DFT results

Q: What does LDA give for Ga2AlB2P5 in R3m (remark: doubtful: it includes the strain energy of another functional's geometry)?
A: The ΔEf is -0.2 eV per atom.

Q: What does optB86b-vdW give for Rh4CuAl5 in P-6m2?
A: The cell volume per atom is 14 Å³/atom.

Task: estimate the HSE06 result for ordered Sn2Se0.5S2.5 in Pm (remark: doubtful: it includes the strain energy of another functional's geometry).
Answer: E_mix (ref. Sn2Se3 and Sn2S3, both R-3m) -2.293 meV/atom

Task: estimate the HISS result for tetragonal strontium tungstate (+1.5% uniaxial strain along [110], other dimensions held).
Answer: calculated smallest valence-to-conduction band gap at the same k-point 6.835 eV

Q: What does WC give for YWN3 in Pm?
A: The calculated smallest valence-to-conduction band gap at the same k-point is 0.862 eV.

Task: estimate the PBEsol result for TiMoRu6 in P4/mmm (remark: without LO-TO splitting).
Answer: highest-frequency Γ mode without LO–TO splitting 226 1/cm

Task: estimate the r²SCAN result for ordered PbGe0.25Sn0.75 in P2.
Answer: density ρ 7.081 g/cm^3, mean distance to the closest neighbouring atom 2.807 Å, lattice parameter a 6.625 Å, b-axis lattice constant 6.659 Å, c-axis length 6.685 Å and angle between the a and c axes of the conventional cell 90.31 deg

Q: What does r2SCAN+D3(BJ) give for Hf3Se2Te4 in P-3m1?
A: The c33 is 35.71 GPa, the c44 is 11.78 GPa and the ν (Hill average) is 0.204.

Task: estimate the PBEsol result for ScMnNi2 in P4/mmm (remark: doubtful: it relaxed to a cell whose proportions differ from the given one's by over 8%).
Answer: cell volume per atom 13 Å³/atom

Q: What does BEEF-vdW give for TiS in Cmcm?
A: The ΔEf is -1.4 eV per atom.
When TiS (NiAs type, P63/mmc) is measured, the formation enthalpy is -271.96 kJ/mol (298 K).

Task: estimate the HSEsol result for HfNiCuIn in F-43m.
Answer: N(E) within ~0.2 eV of EF 0.279 states/eV per atom and mean magnitude of the group velocity on the Fermi surface 5.869 10⁵ m/s

Q: What does PET-MAD-S 1.6 (machine-learned potential) give for Ta2VSi2C5 in P3m1?
A: The cell volume per atom is 12 Å³/atom.

Task: estimate the r²SCAN result for KNaSbH in P3m1.
Answer: static dielectric constant κ 11

Task: estimate the vdW-DF-cx result for Sr2Cu3Ge in R-3m (on the lattice of Sr2Pd3Ge).
Answer: N(E) within ~0.2 eV of EF 0.418 states/eV per atom

Task: estimate the GFN1-xTB (tight binding) result for PbGe9Si2 in P3m1.
Answer: cell volume per atom 25 Å³/atom

Task: estimate the r2SCANh result for AgInTe2 in I-42d.
Answer: cell volume per atom 34 Å³/atom
As measured, it has a volume of 33.02 Å³/atom (diffraction).